Simulation summary

| crystal | symmetry | system | theory | remark | theoretical energy band gap [eV] | lab value |
|---|---|---|---|---|---|---|
| wurtzite InP | P63mc | +2.4% uniaxial strain along [0001] | GW (G₀W₀@LDA) | - | 1.1 | InP (P63mc): band gap = 1.42 eV (nanostructure, 300 K, photoluminescence) |
| trigonal TiSSe | P3m1, trigonal | at the lattice parameters of HfSSe | optB88-vdW | - | 0.3 | - |
| orthorhombic CdCoAl4 | Pmma, orthorhombic | - | r2SCAN | - | 0.0 | - |
| defect chalcopyrite HgAl2Te4 | - | at p = 1 GPa | HSE06 | - | 1.9 | - |
| OsCoNiSi6 | Imm2 | - | MS2 | - | 0.0 | - |
| L10 AuCu | - | at p = 4.5 GPa | PBE | - | 0.0 | - |
| orthorhombic manganese silicon nitride (MnSiN2) | Pna2_1, orthorhombic | +1.2% equibiaxial strain in (001) | r2SCAN | - | 2.4 | unstrained MnSiN2 (Pna21): band gap = 3.5 eV (powder, diffuse reflectance) |
| orthorhombic PtCu2Al3 | Fmm2, orthorhombic | at p = 4.5 GPa | LDA | - | 0.0 | - |
| rhombohedral Li2TaPO6 | R3, rhombohedral | - | PBE | - | 3.6 | - |
| cubic Sr2TiSnO6 | Fm-3m, cubic | +2% equibiaxial strain in (001) | PBE0 | - | 5.4 | - |
| half-Heusler yttrium platinum antimonide | - | +2% equibiaxial strain in (001) | HSE06 | - | 0.7 | unstrained YPtSb (F-43m): band gap = 0.16 eV (high-temperature resistivity) |
| rhombohedral InSbSTe2 | R3m, rhombohedral | at the lattice parameters of BiSbSTe2 | optB88-vdW | - | 0.3 | - |
| zinc-blende gallium bismide | F-43m, cubic | +1% [110] uniaxial strain | rSCAN | - | 0.0 | - |
| rhombohedral TlInNP | R3m, rhombohedral | at p = 1.5 GPa | LDA | - | 0.0 | - |
| PbBi4Te7 | P-3m1 | - | rev-vdW-DF2 | - | 0.3 | band gap = 0.2 eV |
| Ge2SbGaSe5 | P3m1 | - | HSE06 | - | 0.4 | - |
| tetragonal MgSnO2 | P4/nmm, tetragonal | - | r2SCAN | - | 1.8 | - |
| orthorhombic TiRu2IrO8 | Pmmm, orthorhombic | - | SCAN | doubtful | 0.0 | - |
| trigonal Cd5HgS3Te3 | P3m1, trigonal | +2% equibiaxial strain in (11-20) | HSE06 | doubtful: the step to a band edge, which was taken from another method's bands, may not hold here | 0.2 | - |
| rhombohedral SrAl2HfO6 | R32, rhombohedral | at p = 12 GPa | PBE0@PBE | - | 6.6 | - |
| orthorhombic AgBiSCl2 | Cmcm, orthorhombic | - | PBE+D3(BJ) | - | 1.1 | - |
| InGaPSb | P3m1 | +2.4% biaxial strain in the (0001) plane, other dimensions held | PBE+D3(BJ) | - | 0.0 | - |
| trigonal ordered Mg0.5Zn0.5O | P3m1, trigonal | biaxially strained by +3.6% in the (0001) plane, cell otherwise fixed | HSE06@PBE | - | 3.2 | Mg0.5Zn0.5O (alloy, P63mc): band gap = 4.5 eV (film) |
| rhombohedral NaSbTe2 | R-3m, rhombohedral | uniaxial [0001] strain of +3.6%, laterally clamped | HSE06@PBE | - | 1.1 | unstrained NaSbTe2 (alloy, Fm-3m): band gap = 0.47 eV |
| monoclinic ordered GeS0.5Te0.5 | Pm, monoclinic | biaxially strained by +1.6% in the (100) plane, cell otherwise fixed | HSE06 | - | 0.6 | - |
| elemental silicon-I | - | - | HSE06 | - | 1.2 | band gap = 1.12 eV (cubic, 298 K) |
| tetragonal CaSrZr2O6 | P4/mmm, tetragonal | at p = 15 GPa | PBEsol | - | 3.4 | - |
| monoclinic ScGaAl2N4 | Pm, monoclinic | - | HSEsol | - | 4.5 | - |
| tetragonal ordered NaCl0.2Br0.8 | I4/mmm, tetragonal | - | HSE06 | - | 5.4 | - |
| rhombohedral ScAlGa2N4 | R3m, rhombohedral | - | vdW-DF | - | 1.2 | - |
| rhombohedral IrPt | R-3m, rhombohedral | at the lattice parameters of IrCo | PBE | - | 0.0 | - |
| orthorhombic indium monoantimonide (InSb) | Pmmn, orthorhombic | uniaxial [010] strain of -3%, laterally clamped | rSCAN | - | 0.0 | unstrained InSb (ZnS type, F-43m): band gap = 0.17 eV (298 K) |